Simulation summary

- Th3GaIn2CsTe3 in Cm, (001) facet: r²SCAN+rVV10 surface energy per unit area 0.28 J/m2
- Ba5O4 in I4/m, (001) facet: r²SCAN surface energy per unit area 0.26 J/m2
- PtScY2C in Cmcm: r²SCAN calculated E_gap 0.00 eV
- In5Tl3S8 in Cc: r²SCAN net magnetic moment μ 0.00 Bohr magnetons per atom
- Ag2Pt6LuNaB2 in R3m: r²SCAN net magnetic moment μ 0.00 Bohr magnetons per atom
- AlNaSiSe4 in I-4, (101) facet: r²SCAN surface energy per unit area 0.41 J/m2
- MgBe2(PO4)2 in P-3, (01-11) surface: r²SCAN surface energy per unit area 0.63 J/m2
- V2InCl6 in P2/m: r²SCAN+rVV10 density 3.10 g cm⁻³, energy above the convex hull of competing phases 61 meV/atom, cohesive energy of the solid 3.82 eV per atom
- Cr3Gd2O12 in Pba2: HSE calculated lowest direct bandgap 3.57 eV
- layered α-lithium aluminum oxide: HSE volume 8.0 Å^3/atom; vs measured: LiAlO2 (P41212): volume = 10.52 Å³/atom (diffraction)
- Ta2NiPt3 in Pmmm: r²SCAN density 18.39 g cm⁻³, energy above the convex hull of competing phases 32 meV/atom, cohesive energy of the solid 6.94 eV per atom, density of states at the Fermi level 0.53 per eV per atom
- V4KS8 in R3m, (20-25) facet, another cut: r²SCAN surface energy per unit area 0.23 J/m2